Computed values

Calculations on VSnS3Se [Ima2] (-2% biaxial strain in the (001) plane) with PET-OMat-S (machine-learned potential) yield a mean atomic volume of 22 Å^3/atom.
With PET-MAD-S 1.6+D3(BJ) (machine-learned potential), we obtain for SeS [P1] (+2% biaxial strain in the (001) plane) (remark: doubtful: it relaxed to a cell whose proportions differ from the given one's by over 8%) a strain energy of 0.832 meV/atom and an average of the two in-plane principal stresses (tension taken as positive) of 0.231 GPa.
Calculations on BaSrTiRuO6 [F-43m] (+4.5% uniaxial strain along [111], other dimensions held) with r2SCAN+D3(BJ) yield a calculated band gap Eg of 0.0 eV.
Calculations on trirutile ZnTa2O6 with BEEF-vdW yield a mean atomic volume of 12 Å^3/atom. Experiment gives ZnTa2O6 (Pbcn) a volume of 11.32 Å³/atom (diffraction).
Calculations on Rh3IrAl4 [P4/mmm] with AM05 yield a mean atomic volume of 13 Å^3/atom.
With rev-vdW-DF2, we obtain for As2SSe2 [R-3m] a lowest zone-center optical phonon frequency (negative if imaginary) of 61.13 cm-1.
Calculations on TiVNb2S8 [P-3m1] with DFT (LDA) (remark: doubtful: it includes the strain energy of another functional's geometry) yield a formation enthalpy of -1.2 eV/atom.
With DFT (r2SCAN), we obtain for InGeTe2 [P4/mmm] a theoretical density of 6.457 g/cm³ and an average nearest-neighbour interatomic distance of 3.042 Å.
Calculations on MnGaGe [P4/nmm] (spins alternating (100) planes) with DFT (PBEsol) yield a mean atomic volume of 15 Å^3/atom.
Calculations on Mo12As3P [Fm-3] with SG4 yield a calculated band gap Eg of 0.0 eV.
Calculations on Mg3Se2Te [P3m1] with hybrid DFT (HSE06) yield a calculated band gap Eg of 2.5 eV.
Calculations on MgAg2ZrSe4 [I-4] (on the lattice of MgAg2TiSe4) with DFT (PBEsol) yield an effective mass of electrons of 0.69 m_0.